Computed values

trigonal PdCuAl2 [#164] was studied in TPSS, where its calculated band gap equals 0.00 eV.
Within PBE+D3(BJ), hexagonal YSbTe4 [#187] is found to have a volume of 31.7 Å³/atom.
Within DFT (LDA), monoclinic Cd2ZnSSe2 [#8] (+2% (100) biaxial strain, out-of-plane dimension fixed) is found to have a calculated band gap of 0.45 eV.
trigonal WRu2Co3 [#156] was studied in DFT-PBEsol, where its formation energy equals 0.20 eV/atom.
Within DFT-PBE, cubic Mn3GaN [#221] (sheared by +5.4% between the [110] and [001] axes) is found to have a magnetic moment of 0.60 μB/atom.
Within DFT-PBEsol, monoclinic CdMnTe2 [#8] (uniaxial strain ∥ [100]: +1.5%) (remark: doubtful) is found to have an electron effective mass of 1.12 m_e.
Within DFT-PBEsol, beta-quartz GeO2 [#180] (pressurized to 12 GPa) (remark: doubtful) is found to have a lattice constant c of 6.168 Å, a mean distance to the nearest neighbour of 1.711 Å, a shortest distance from O to its first shell of neighbours of 1.711 Å and a longest distance from O to its first shell of neighbours of 1.711 Å.
Within r2SCAN+rVV10, AlB5N3P3 [C2] is found to have a calculated smallest direct gap of 2.153 eV.
Within GFN1-xTB (tight binding), B2NP [Cm] is found to have a volume of 9.8 Å³/atom.
SrBaZr2O6 [P4/mmm] was studied in LAK, where its calculated smallest direct gap equals 3.937 eV.
orthorhombic WMo3Te8 [#44] (pressurized to 1.5 GPa) was studied in optB88-vdW, where its calculated smallest direct gap equals 0.902 eV.
Within DFT (r2SCAN), PtMnSb [F-43m] is found to have a volume of 20.0 Å³/atom. Experimentally, it has a volume of 19.96 Å³/atom (diffraction).
rhombohedral InGa3P4 [#160] was studied in DFT-PBE, where its calculated band gap equals 0.87 eV.
Within GFN1-xTB (tight binding), tetragonal Co3NiSi8 [#139] (+0.75% biaxial strain parallel to (001)) is found to have an energy relative to the unstrained cell of 0.698 meV/atom and a mean in-plane stress, positive in tension of 1.096 GPa.
antiperovskite Na3OCl (-1% biaxial strain parallel to (111)) was studied in DFT (LDA), where its electron effective mass equals 0.35 m_e.
Within HSE06@PBE, monoclinic NaLi2F3 [#10] (-0.5% biaxial strain parallel to (010)) is found to have a calculated band gap of 9.90 eV.
Within CHGNet 0.3.0 (machine-learned potential), trigonal Rb2SnF6 [#164] is found to have a shear modulus (Hill average) of 8.32 GPa, a Young's modulus (Hill average) of 21.74 GPa, an elastic constant C11 of 33.85 GPa, an elastic constant C12 of 15.55 GPa, an elastic constant C13 of 12.00 GPa and an elastic constant C33 of 24.49 GPa.
Within DFT-PBEsol, orthorhombic MgSiN2 [#33] (uniaxial strain ∥ [100]: +1%) is found to have a lattice constant a of 5.329 Å, a lattice constant b of 6.441 Å, a lattice constant c of 4.990 Å, a density of 3.118 g/cm³, a mean distance to the nearest neighbour of 1.829 Å and a shortest distance from N to its first shell of neighbours of 1.738 Å. In the lab, MgSiN2 (Pna21) shows a = 5.282, b = 6.459, c = 4.986 Å (293 K, powder XRD, on the paper's own axes). In the lab, unstrained MgSiN2 (Pna21) shows a density of 3140 kg/m³, or 3.14 g/cm³ (ceramic, 300 K).
Within DFT (r2SCAN), a two-dimensional structure of Zr4S5Se3 is found to have a calculated band gap of 0.98 eV.
tetragonal KLiH2S2 [#115] (pressurized to 4 GPa) was studied in DFT-PBEsol (remark: without LO-TO splitting), where its highest zone-center phonon equals 2458 cm-1.
PbO [P63/mmc] was studied in DFT-PBEsol (remark: doubtful), where its volume equals 17.1 Å³/atom. Experiment gives PbO (P4/nmm) a volume of 19.64 Å³/atom (diffraction).
trigonal NbMoN2 [#164] (+1.6% (0001) biaxial strain, out-of-plane dimension fixed) was studied in DFT-PBE, where its mean distance to the nearest neighbour equals 2.220 Å, its shortest distance from Mo to its first shell of neighbours equals 2.212 Å and its longest distance from Mo to its first shell of neighbours equals 2.212 Å.
Within SevenNet-l3i5 (machine-learned potential), BaCaTi2O6 [Cm] is found to have a formation energy of -3.09 eV/atom.
Within DFT (LDA), tetragonal BiPS4 [#82] is found to have a density of 4.514 g/cm³, a mean distance to the nearest neighbour of 2.178 Å, a lattice constant a of 6.297 Å, a lattice constant c of 6.831 Å and a mean distance from the Bi site to its 4 nearest neighbours of 2.801 Å. As measured, BiPS4 (Ibca) has a density of 4.18 g/cm³ (single crystal, directly measured density).
Within DFT-PBEsol, trigonal Ca2NH [#164] is found to have a volume of 15.8 Å³/atom. Experiment gives Ca2NH (Fd-3m) a volume of 16.28 Å³/atom (293 K, diffraction).
Within PET-OMAD-S (machine-learned potential), cubic SiIn [#216] is found to have a volume of 27.1 Å³/atom.
Within DFT-PBE, epsilon-Ag2V4O11 (uniaxial strain ∥ [001]: +1.5%) is found to have a longest distance from Ag to its first shell of neighbours of 2.444 Å and a mean transverse strain of -0.474 %.
Within DFT (r2SCAN), α′-Ag3In [#221] is found to have a mean Fermi velocity of 12.65 10⁵ m/s.
A two-dimensional structure of TiSe2 (both in-plane lattice constants changed by -1.5%) was studied in DFT (r2SCAN), where its work function equals 5.42 eV.
Within HSE06@PBE, Pb2BiTaO6 [R-3] (-2% uniaxial strain along [11-20]) is found to have a calculated band gap of 2.91 eV.
monoclinic Mo4SSe7 [#6] was studied in GFN1-xTB (tight binding) (remark: doubtful: it relaxed to a cell whose proportions differ from the given one's by over 8%), where its volume equals 20.0 Å³/atom.
AgAu2Sn [F-43m] was studied in PET-MAD-S 1.6 (machine-learned potential) (remark: without LO-TO splitting), where its highest zone-center phonon equals 114 cm-1.